Computed values

NaCl-type MgSe
functional: DFT-PBEsol
remark: without LO-TO splitting
highest zone-center phonon: 191 cm-1

C2NbTa in P-6, hexagonal, -1.6% equibiaxial strain in (0001)
functional: DFT-PBEsol
density of states within about 0.4 eV of the Fermi level: 0.467 states/eV per atom
energy relative to the unstrained cell: 6.551 meV/atom
mean in-plane stress, positive in tension: -6.074 GPa

CSi2 in Cm, monoclinic
functional: DFT-PBE
volume: 13 Å³/atom

O2Ti in P3221, trigonal, +0.75% equibiaxial strain in (0001)
functional: mBJ
remark: doubtful
hole mass (harmonic mean over directions): 2.371 m_e
experiment: unstrained O2Ti (anatase, I41/amd): hole mass 0.8 m_e (298 K)

HfSn3O8 in I-42m
functional: DFT-HSE06
calculated band gap: 3.3 eV

Si6Ge5Sn in P3m1
functional: PET-OMat-S (machine-learned potential)
shear modulus (Hill average): 45.46 GPa
Young's modulus (Hill average): 111.5 GPa
elastic constant C11: 133.5 GPa
elastic constant C12: 36.10 GPa
elastic constant C13: 31.38 GPa
elastic constant C33: 145.6 GPa

HgMg2S5Sn2 in I4/mmm, tetragonal, same cell size and shape as Mg2PbSn2S5
functional: DFT-PBE
density of states within about 0.2 eV of the Fermi level: 0.204 states/eV per atom

C4Hf3Nb in Pm-3m, cubic, under 4 GPa
functional: DFT (LDA)
volume: 11 Å³/atom

MgO3Zn2 in Cmc21, orthorhombic
functional: DFT-PBEsol
lattice constant a: 3.261 Å
lattice constant b: 16.83 Å
lattice constant c: 5.186 Å
density: 4.739 g/cm³
mean distance to the nearest neighbour: 1.969 Å
shortest distance from Zn to its first shell of neighbours: 1.968 Å

rock-salt InN in Fm-3m, on the lattice of HfN
functional: optB88-vdW
remark: without LO-TO splitting
highest zone-center phonon: 378 cm-1
experiment: InN (F-43m): highest zone-centre phonon 457 cm⁻¹ (film, Raman scattering)

Ga3PAs2 in P3m1, +1.5% shear strain between [0001] and [1-100]
functional: HSE06@PBE
calculated smallest direct gap: 1.262 eV

LaO3Y in P3m1, trigonal, uniaxial [0001] strain of -0.75%
functional: GW (G₀W₀@PBE)
calculated band gap: 5.7 eV

Mn2Te3Zn in P-3m1, trigonal, uniaxial [0001] strain of -0.5%
functional: DFT-r2SCAN
magnetic moment: 1.5 μB/atom

3C-CSi in F-43m, cubic
functional: r²SCAN+D4
formation energy: -0.4 eV/atom
experiment: formation enthalpy -73.1 kJ/mol (give or take 0.033, at 298 K)

Hf3N5Ti2 in C2/m, monoclinic
functional: DFT-PBE
density of states within about 0.2 eV of the Fermi level: 0.396 states/eV per atom

Ge3Si2Sn in Cc, monoclinic
functional: MACE-MPA-0 (machine-learned potential)
volume: 24 Å³/atom

AlRhRu in I4mm, tetragonal, same cell size and shape as RuCuAl
functional: DFT (LDA)
density of states within about 0.2 eV of the Fermi level: 1.418 states/eV per atom
mean Fermi velocity: 2.171 10⁵ m/s

CN3Ti8 in P2/m, monoclinic, under 9 GPa
functional: DFT-PBEsol
density of states within about 0.4 eV of the Fermi level: 0.517 states/eV per atom

Pt4Pd2GeSi2 in Immm
functional: DFT-r2SCAN
longest distance from Ge to its first shell of neighbours: 2.553 Å

BaGa8Sc in C2/m, monoclinic
functional: optB86b-vdW
remark: doubtful
density of states within about 0.2 eV of the Fermi level: 0.395 states/eV per atom

F2Ga2MgN2 in F-43m, cubic
functional: HSE06@PBE
calculated smallest direct gap: 1.372 eV

ReS3TaTe in P3m1, trigonal
functional: SCAN
density of states within about 0.2 eV of the Fermi level: 0.895 states/eV per atom

Ga3O6Sc in P-3m1, trigonal
functional: HSEsol
calculated smallest direct gap: 4.040 eV

hexagonal GaInO3 in P63/mmc, hexagonal, under 3 GPa
functional: HSE06@PBE
calculated band gap: 3.3 eV
experiment: GaInO3 (β-Ga2O3 type, C2/m) at ambient pressure: band gap 3.3 eV (approximate)

Hf2S5TeZr in P3m1, trigonal, +1.6% equibiaxial strain in (0001)
functional: DFT (LDA)
remark: doubtful
density of states within about 0.2 eV of the Fermi level: 0.141 states/eV per atom

Ta2Zr3C5 in P-6m2
functional: SevenNet-l3i5 (machine-learned potential)
formation energy: -0.2 eV/atom

Br4InNa in P3m1, trigonal
functional: PBE+D3(BJ)
lattice constant a: 4.153 Å
lattice constant c: 11.08 Å
density: 4.590 g/cm³
mean distance to the nearest neighbour: 2.876 Å
shortest distance from Br to its first shell of neighbours: 2.841 Å
longest distance from Br to its first shell of neighbours: 3.309 Å

hcp Ag, initially HCP
functional: WC
remark: doubtful: it includes the strain energy of another functional's geometry
energy relative to the fcc structure: 4.57 meV/atom

Al3GaIn2N6 in P31m, trigonal, under uniaxial strain of +2.4% in the [0001] direction, other dimensions fixed
functional: MACE-MPA-0+D3(BJ) (machine-learned potential)
energy relative to the unstrained cell: 7.695 meV/atom
uniaxial stress, positive in tension: 8.277 GPa

NiRu2 in P4/nmm, tetragonal
functional: MACE-MPA-0 (machine-learned potential)
remark: without LO-TO splitting
highest zone-center phonon: 233 cm-1

CdZnS2 in P3m1
functional: DFT (LDA)
lowest optical phonon at the zone centre (negative if imaginary): 52.55 cm⁻¹

NbNiSi4 in F222, orthorhombic, under 6 GPa
functional: DFT-PBE
calculated band gap: 0.0 eV